formula; symmetry; case; functional; remark; result; expt.
trigonal Mg₂BaP₂ (10-11) surface; P-3m1; -; r2SCAN+rVV10; -; surface energy γ 0.64 J m⁻²; -
scheelite-type ZrGeO₄; -; -; hybrid DFT (HSE06); -; theoretical energy gap 5.78 eV; -
tetragonal PbCd₃Ca₄; I4/mmm; -; r2SCAN+rVV10; -; atomic volume 27.6 Å^3/atom; -
tetragonal SnLaCa₂N; P4/mmm; -; r2SCAN+rVV10; -; E_form -1.19 eV per atom; -
monoclinic Sn₂Ag₅; C2/m; -; DFT (r2SCAN); -; E_form 0.09 eV per atom; -
tetragonal EuOBr; P4/nmm; -; DFT (r2SCAN); the magnetic order is undecided; "largest atom-resolved magnetic moment 6.00 Bohr magnetons; magnetization 1.08 T; abs((N_↑ − N_↓)/(N_↑ + N_↓)) at EF 100 %; E(lowest non-FM order) − E(FM) 0.0 meV per magnetic atom"; -
tetragonal In₄Rb; I4/mmm; -; r2SCAN+rVV10; -; E_form -0.24 eV per atom; -
monoclinic In₂Ba₅O₂; C2/m; -; r2SCAN+rVV10; -; magnetization M 0.00 μB per atom; -
orthorhombic InZnAgTe₃; C222₁; without spin polarization; r2SCAN+rVV10; -; "mass density 5.88 g cm⁻³; cohesion energy 2.89 eV per atom"; -
pyrite-type FeTe₂; -; -; DFT-PBEsol; -; atomic volume 19.6 Å^3/atom; FeTe2 (Pnnm): volume 21.44 Å³/atom (diffraction)
ferroelectric perovskite TiCdO₃; Pna2₁; -; the study of doping limits (r2SCAN, against HSE06's band edges); -; "n-type dopability limit below the conduction-band minimum (CBM) 0.64 eV; p-type doping limit relative to the valence band maximum 1.53 eV"; -
Y6TaO12; R-3; -; DFT (r2SCAN); -; "mass density 5.85 g cm⁻³; formation energy ΔEcp relative to the most competing phases 25 meV/atom; cohesion energy 7.17 eV per atom; N(EF) 0.45 per eV per atom"; -
pyrochlore Sn₂Pr₂O₇; -; -; hybrid DFT (HSE06); 4f levels left out; theoretical smallest direct band-gap energy Eg,dir 4.46 eV; -
CrB-type NbB; Cmcm; -; r2SCAN+rVV10; -; atomic volume 11.4 Å^3/atom; volume 11.39 Å³/atom (diffraction)
orthorhombic Al₅Rh₃Ca₂ (101) surface; Ibam; -; DFT (r2SCAN); -; vacuum work function 3.75 eV; -
tetragonal Zr₂Ge (001) surface; I4/mcm; -; DFT (LDA); -; vacuum work function 4.47 eV; -
VFe64Si63; Pm-3m; -; DFT (r2SCAN); -; atomic volume 10.2 Å^3/atom; -
Ni2As; Cmc21; (131) surface, no spin; DFT (r2SCAN); perhaps lowered by a distortion; surface energy γ 1.25 J m⁻²; -
spinel Ga₂MgO₄; Fd-3m; -; DFT (r2SCAN); -; r2SCAN-calculated ε_inf 3.44; -
trigonal Tb₅Ge₃C; P-31m; without spin polarization; DFT (r2SCAN); -; E_form -0.85 eV per atom; -
Cu3Ag; P4/nmm; interstitial He; DFT (r2SCAN); -; "relaxation volume Ω_rel of an interstitial helium atom 23.2 Å3; change in total magnetization of the cell upon insertion of one He atom 0.00 Bohr magnetons"; -
ScMnPt6; Fm-3m; -; DFT (r2SCAN); -; E_form -0.79 eV per atom; -
Pb5Ti5O14; P1; -; r2SCAN+U; -; first-step weight loss due to O₂ release 2.5 %; -
monoclinic CsC₄O₃N₂H₄Br; P2₁/c; -; DFT (r2SCAN); -; E_form -0.78 eV per atom; -